Computed values

At the GGA-PBEsol level, TaVO5 (P2/m) shows a ΔHf of -2.53 eV per atom.
At the GGA-PBEsol level, BaPO2I (Cmcm) shows an effective mass of electrons of 1.05 mₑ.
At the GGA-PBEsol level, RhTi (Pm-3m) (using the FeRh cell parameters) shows an average nearest-neighbour interatomic distance of 2.576 angstrom and an average distance from the Ti site to its 8 nearest neighbors of 2.576 angstrom.
Experiment gives unstrained PbS (rocksalt, Fm-3m) a smallest direct gap of 0.41 eV (300 K, direct). According to B3LYP, PbS (Fm-3m) (on the lattice of PbSe) has a calculated minimum direct band gap of 1.831 eV.
At the HSE06 hybrid DFT level, ordered Sn0.25Si0.75O2 (C2) (using the GeSi3O8 cell parameters) shows a calculated band gap of 5.39 eV.
At the SevenNet-0 (machine-learned potential) level, ordered Cd0.6Zn0.4Se (R3m) (ε_biax = +0.5% in the (11-20) plane) shows a total energy per atom referenced to zero strain of 0.327 meV/atom and a mean in-plane normal stress in the tension-positive convention of 0.380 GPa.
Experimentally, Al1.5Ga0.5O3 (alloy, R-3c) has a band gap of 7.88 eV (film, XPS energy-loss onset). According to HSEsol, ordered Al1.5Ga0.5O3 (R3) (at 12 gigapascals) has a calculated minimum direct band gap of 7.255 eV.
According to PET-OMat-S (machine-learned potential), SrZrZn4Sb4 (P2/m) has a ΔHf of -0.26 eV per atom.